Q: What does B3LYP give for Tl2S (space group R3) (on the r2SCAN+rVV10 structure)?
A: The theoretical least direct gap is 1.97 eV.
Experiment gives it a band gap of 1.12 eV (anti-CdI2-type superstructure, optical absorption).

Task: estimate the r2SCANh result for ThRh3 (space group Pm-3m).
Answer: lattice constant a 4.092 Å
Experiment gives it a = 4.146 Å (diffraction).

Q: What does DFT (LDA) give for rock-salt samarium monosulphide (4f electrons in the valence)?
A: The longitudinal speed of sound is 4.56 km/s, the transverse speed of sound is 2.74 km/s and the Debye temperature is 311 K.
Experiment gives SmS (Fm-3m) a longitudinal speed of sound of 4171 m/s (NaCl type, polycrystal), a transverse speed of sound of 2533 m/s (NaCl type, polycrystal) and a Debye temperature of 268 K (NaCl structure, from elastic constants, from measured elastic constants).

Q: What does HSE06+D3 give for SrIn2As2 (space group P63/mmc)?
A: The lattice constant a is 4.177 Å and the lattice constant c is 17.894 Å.
Measurements on it find a = 4.222, c = 18.11 Å (hexagonal EuIn2P2 type, single crystal, 200 K, single-crystal X-ray diffraction).

Q: What does r2SCAN+rVV10 give for ScF3 (space group Pm-3m)?
A: The energy of formation is -4.27 eV per atom.
Experiment gives ScF3 (Pm-3m) a formation enthalpy of -389.4 kcal/mol, or -4.222 eV/atom (298 K).

Q: What does revPBE+D3 give for lacunar spinel V4GaS8 (space group F-43m)?
A: The energy of formation is -0.99 eV per atom.

Q: What does DFT (PBEsol) give for NaCl-type sodium bromide?
A: The longitudinal speed of sound is 3.39 km/s, the transverse speed of sound is 1.93 km/s and the Debye temperature is 213 K.
Measurements on it find a longitudinal speed of sound of 3.33 km/s (298 K), a transverse speed of sound of 1.912 km/s (NaCl structure, polycrystal, derived from elastic constants and density, VRH average) and a Debye temperature of 224 K (NaCl structure, 298 K, from elastic constants).

Q: What does optB86b-vdW give for CdDyCsSe3 (space group Cmcm) (remark: 4f levels left out)?
A: The theoretical least direct gap is 2.05 eV.
When it is measured, the band gap is 2.57 eV (single crystal, (010) face).